Simulation summary

When V2Al (space group I4/mmm, #139) is calculated with hybrid DFT (HSE06), the average volume per atom is 13.9 Å^3/atom.
We ran DFT (LDA) on Ca3AgMg2 (space group P4/mmm, #123) (using the Ca3AgIn2 cell parameters) and found that its average DOS within approximately ±0.2 eV of the Fermi level is 0.790 states/eV per atom.
When Nb8Pd (space group I4/mmm) is calculated with DFT (LDA) (remark: doubtful: it includes the strain energy of another functional's geometry), the heat of formation is -0.07 eV/atom.
We ran SOGGA on cubic ceria (+0.75% axial strain in the [001] direction) and found that its average volume per atom is 13.0 Å^3/atom. In experiments on unstrained CeO2 (Fm-3m), the volume is 13.18 Å³/atom (298 K, diffraction).
We ran AM05 on SrMgO2 (space group P4/nmm, #129) (remark: doubtful: the cell is unstable against strain in DFT) and found that its C11 is -629.3 GPa, its C12 is 908.1 GPa, its C13 is 37.10 GPa, its C33 is 193.9 GPa and its C44 is 46.41 GPa.
When Mg3Zn4Te7 (space group R3m) is calculated with r2SCAN+D3(BJ), the conduction-band effective mass is 0.14 m_e.
We ran DFT (r2SCAN) on In2GaAl3As6 (space group P31m, #157) (remark: without LO-TO splitting) and found that its highest Γ-point phonon frequency is 350 cm-1.
We ran DFT-PBEsol on Cd5S3Te2 (space group I-4m2, #119) and found that its θD^el is 187.5 K.
We ran DFT-PBEsol on Ag2TeI4 (space group I4/m, #87) and found that its theoretical lowest direct band-gap energy E_dir is 1.515 eV.
We ran PBEsol+DMFT on Nb2WMo (space group Fm-3m, #225) and found that its largest paramagnetic-state d-shell local moment at long times is 0.086 Bohr magnetons, its largest unscreened (instantaneous) d-shell local moment is 1.752 Bohr magnetons and its mass enhancement m*/m is 1.063.
We ran GW (G0W0 from r2SCAN) on zincblende zinc sulfide (space group F-43m, #216) (+1.6% (110) biaxial strain, out-of-plane dimension fixed) and found that its theoretical electronic band gap is 3.39 eV. Experimentally, unstrained ZnS (zinc blende, F-43m) has a band gap of 3.68 eV (direct, bulk).
We ran DFT-PBEsol on BaAuSi3 (space group I4mm, #107) and found that its average volume per atom is 20.0 Å^3/atom.
We ran mBEEF on CaCu4Tl (space group F-43m, #216) and found that its average DOS within approximately ±0.2 eV of the Fermi level is 0.456 states/eV per atom.
We ran DFT (r2SCAN) on Ni3Sn4 (space group C2/m, #12) and found that its average DOS within approximately ±0.2 eV of the Fermi level is 0.397 states/eV per atom.
We ran DFT (r2SCAN) on B2 WMo (space group Pm-3m) and found that its average DOS within approximately ±0.2 eV of the Fermi level is 0.468 states/eV per atom, its mean Fermi velocity ⟨vF⟩ is 6.597 10⁵ m/s, its orientationally averaged unscreened plasma frequency is 7.371 eV, its directionally averaged resistivity–mean free path product is 7.488 10⁻¹⁶ Ω m² and its energy relative to the Cmmm phase is -8.08 meV/atom.
We ran rVV10 on MoS3 (molybdenum trisulfide) (space group Pnma, #62) and found that its theoretical lowest direct band-gap energy E_dir is 0.958 eV.
We ran rVV10 on Hf3S3Se2Te (space group P3m1, #156) (biaxially strained by +0.75% in the (0001) plane) (remark: without LO-TO splitting) and found that its highest Γ-point phonon frequency is 299 cm-1.
We ran DFT (LDA) on VAu3Cu2 (space group P4/mmm) (remark: not the ground state; doubtful) and found that its average volume per atom is 14.1 Å^3/atom.
When TiV (space group Pm-3m, #221) is calculated with DFT-PBEsol (remark: not the ground state; doubtful), the incompressibility is 148 GPa.
When Ga3BP4 (space group R3m) is calculated with optB88-vdW, the theoretical electronic band gap is 0.66 eV.
We ran DFT-PBEsol on AuGeAs2 (space group C2/m, #12) (biaxially strained by +2% in the (100) plane) (remark: without LO-TO splitting) and found that its highest Γ-point phonon frequency is 225 cm-1.
When Ba2BiI (space group R-3m, #166) is calculated with MS2, the theoretical electronic band gap is 0.99 eV.
We ran DFT (r2SCAN) on SnSi3 (space group P3m1, #156) (using the GeSi3 cell parameters) (remark: without LO-TO splitting) and found that its highest Γ-point phonon frequency is 551 cm-1.
When Sn3SiGe4 (space group R3m, #160) is calculated with r2SCAN-L, the theoretical electronic band gap is 0.00 eV.